First-principles data

## Mg2CdZn3O6 (space group Cm), -2.25% uniaxial strain along [001], other dimensions held
r2SCAN+D3(BJ) results
electron band mass: 0.25 m_e

## PtCoO2 delafossite, +3% uniaxial strain along [0001], other dimensions held
GGA-PBE results
average band velocity magnitude at E_F: 5.165 10⁵ m/s

## RbVCrO6 (space group Imma)
LDA results
longest O–neighbour distance in the first coordination sphere: 1.829 angstrom

## NbTa3P4 (space group Pm), -1.2% uniaxial strain along [100]
GGA-PBEsol results
DOS near E_F (about ±0.2 eV): 0.319 states/eV per atom
E(ε) − E(0): 1.323 meV atom⁻¹
uniaxial stress σ (positive in tension): -2.319 GPa

## AlB2N3 (space group R32), at 0.5 GPa
HSE results
computed E_g^dir: 3.470 eV

## W3Mo2 (space group C2/m), +0.8% biaxial strain in the (001) plane
r²SCAN results
DOS near E_F (about ±0.2 eV): 0.469 states/eV per atom
E(ε) − E(0): 3.251 meV atom⁻¹
average in-plane stress (tensile positive): 4.245 GPa

## In3AlN4 (space group Pm), -1.5% biaxial strain in the (100) plane
GGA-PBEsol results
atomic volume: 13.8 Å^3/atom

## Ge2InSbTe5 (space group P-3m1)
rev-vdW-DF2 results
DOS near E_F (about ±0.4 eV): 0.234 states/eV per atom

## chalcopyrite zinc tin diarsenide, at 3 GPa
revPBE results
remark: without LO-TO splitting
highest optical phonon frequency at Γ: 250 cm^-1

## PbSnAs2 (space group P-6m2), on the lattice of PbSnSb2
rSCAN results
average band velocity magnitude at E_F: 5.939 10⁵ m/s

## NaCl-type lithium bromide
GGA-PBE results
atomic volume: 20.9 Å^3/atom
observed: volume 20.81 Å³/atom (diffraction)

## ZrHf3Si4 (space group Cmc21), Cmc21 order with 50% unlike pairs
GGA-PBEsol results
ΔE_f: -0.93 eV/atom

## HfNbO4 (space group I41md)
GGA-PBE results
ΔE_f: -2.95 eV/atom

## Pd4SiGe3 (space group P21/m), at 3 GPa
GGA-PBE results
DOS near E_F (about ±0.4 eV): 0.278 states/eV per atom

## Na2AuCuO4 (space group Amm2)
GGA-PBEsol results
remark: doubtful
average nearest-neighbor distance: 1.983 angstrom
length of lattice vector a: 5.647 angstrom

## B1 tin monocarbide
GGA-PBEsol results
ΔE_f: 1.20 eV/atom